crystal  space group  system  theory  result  experimental value
SiGe  Pmma  -1.5% biaxial strain in the (001) plane, other dimensions held  r2SCAN  mean NN distance 2.361 Å; smallest first-neighbour distance of silicon 2.345 Å; longest Si–neighbour distance in the first coordination sphere 2.377 Å  -
rock-salt scandium nitride  #225  -1.2% equibiaxial strain in (001)  PBEsol  cell volume per atom 10.9 Å³/atom  unstrained ScN (Fm-3m): volume = 11.46 Å³/atom (diffraction)